Simulation summary

formula; space group; theory; computed band gap [eV]; experiment
tetragonal SrHfO3; I4/mcm; r2SCAN; 4.70; SrHfO3 (cubic perovskite, Pm-3m): band gap 6.1 eV
MgMnAlO4; Imma; HSE06; 2.57; -
Pb4ZnTiNb2O12; Pm; HSE06; 2.81; -
Pb4Sn11WTe16; I4/mmm; HSE06; 0.00; -
ordered Cd0.75Zn0.25S; P-43m; G0W0 with spin-orbit coupling; 2.58; -
Sr6ZrO8; Fm-3m; DD-r²SCANH with spin-orbit coupling; 6.65; -
AgAuO2; P2_1/c; HSE06; 1.87; -
ZnInGaO4; R3m; G0W0 with spin-orbit coupling; 3.46; ZnInGaO4 (R-3m): band gap 3.27 eV (powder, optical gap)
K4TeO4; P-1; HSE06; 3.09; -
Mg3Hg2Se5; I-4m2; DD-RSH-CAM with spin-orbit coupling; 1.89; -
RbAlI3; P21/c; HSE06; 3.86; -
Na7Sr8Mn8CuH48; Imm2; HSE06; 2.56; -